## Co5PdAl6 (Cmmm), under uniaxial strain of +1.5% in the [010] direction
r2SCAN meta-GGA results
total magnetic moment per atom: 0.2 μB per atom

## BaIn2O4 (P2_1/m)
HSE06+BSE results
BSE refractive index at 589 nm: 2.094

## Cs3Na6SbAs2O12 (I222)
AM05 results
calculated min. direct gap: 3.023 eV

## Ba3SrV2O8 (Amm2)
HSE06 hybrid DFT results
largest local magnetic moment (spin contribution): 0.975 μB

## Cd4HgZnTe6 (P3m1), +3% uniaxial strain along [0001]
B3LYP results
calculated min. direct gap: 1.255 eV

## Y2ScGaN4 (C2)
GGA-PBEsol results
directionally averaged hole effective mass (harmonic mean): 0.343 m_e
ΔE vs. Pmm2 order: 21.58 meV/atom

## La2Pt3ZnSn4 (P-4m2), +3% (001) biaxial strain
OFR2 results
electronic density of states near the Fermi level (within about 0.2 eV): 0.456 states/eV per atom

## FePd6Sb (P4/mmm)
PET-OMat-S (machine-learned potential) results
elastic stiffness constant C44: 61.62 GPa
νH: 0.349
polycrystalline longitudinal sound velocity: 4.467 km s⁻¹
shear sound speed (polycrystalline): 2.151 km s⁻¹
Debye temperature from elastic wave velocities: 287.8 K

## FrLi3S2 (P-3m1)
Hartree-Fock results
V/N: 39 Å^3/atom

## TiW2CrN4 (P3m1), -2.4% (0001) biaxial strain
r2SCAN meta-GGA results
V/N: 9 Å^3/atom

## LiBa2CuO4 (P4/mmm)
MACE-MPA-0 (machine-learned potential) results
K0: 79 GPa

## Ni2Ag2In5Bi (P3m1), -1.5% (0001) biaxial strain
r2SCAN meta-GGA results
electronic density of states near the Fermi level (within about 0.2 eV): 0.457 states/eV per atom
⟨σ∥⟩ (tension positive): -1.871 GPa

## chromium(III) telluride (Cr2Te3) (R-3), in the Ti2Te3 lattice
GGA-PBEsol results
electronic density of states near the Fermi level (within about 0.2 eV): 0.311 states/eV per atom
spin polarization P close to the Fermi level: 72.03 %
largest local magnetic moment (spin contribution): 3.197 μB
lab value: unstrained Cr2Te3 (trigonal, Cr-deficient NiAs-type, P-31c): ordered moment = 2.6 μB (for Cr, neutron diffraction)

## C10H6Cl2N2S2 (P-1), at p = 3 GPa
r²SCAN+D3(BJ) results
V/N: 11 Å^3/atom
lab value: C10H6Cl2N2S2 (P-1) at ambient pressure: volume = 12.72 Å³/atom (153 K, diffraction)

## ruthenium(VIII) oxide (RuO4) (C2/c)
r²SCAN+D3(BJ) results
shortest O nearest-neighbour distance: 1.688 Å
first-shell O bond distance (max.): 1.689 Å

## HfFe2O (Cmmm), two-up, one-down spin sequence
DFT-LDA results
total magnetic moment per atom: 0.4 μB per atom